ω-Zr
functional: PBEsol
volume: 22.2 Å³ per atom
experimental value: Zr (Im-3m): volume 23.72 Å³/atom (diffraction)

triclinic YPSe4 in P-1, at a pressure of 1 GPa
functional: LDA
volume: 24.1 Å³ per atom